Computed values

Formula  Symmetry  Case  observed  Functional  Remark  Result
half-Heusler BiNiMg  -  at 3 GPa  -  DFT-PBE  without LO-TO splitting  maximum zone-center phonon frequency (no LO-TO splitting) 233 cm^-1
L12 Pt3Ga  Pm-3m  +1.5% uniaxial strain along [001]  -  DFT-PBE  doubtful  strain energy 1.946 meV atom⁻¹
dialuminum tritelluride  R-3c, No. 167  -  -  CHGNet 0.3.0 (machine-learned potential)  -  average volume per atom 28.0 A^3/atom
YScIn2N4  Pmmm  -  -  DFT-PBEsol  -  lowest zone-center optical phonon frequency (negative if imaginary) 99.30 cm^-1
SnMo2ReS8 (tin molybdenum rhenium sulfide)  P3m1, No. 156  -  -  PBE+D3(BJ)  -  average DOS within approximately ±0.4 eV of the Fermi level 0.263 states/eV per atom
SrEu3F4Br4  P4mm, No. 99  -  -  PBE+U  -  average volume per atom 22.6 A^3/atom
ordered Mg0.2Hg0.8S  I-4, No. 82  ε_[110] = +3%, uniaxial  -  PET-MAD-S 1.6+D3(BJ) (machine-learned potential)  -  average volume per atom 25.1 A^3/atom
hexagonal zinc monoselenide  -  -  ZnSe (zinc blende, F-43m): highest zone-centre phonon 205 cm⁻¹ (powder, 300 K, Raman scattering)  DFT-r2SCAN  without LO-TO splitting  maximum zone-center phonon frequency (no LO-TO splitting) 214 cm^-1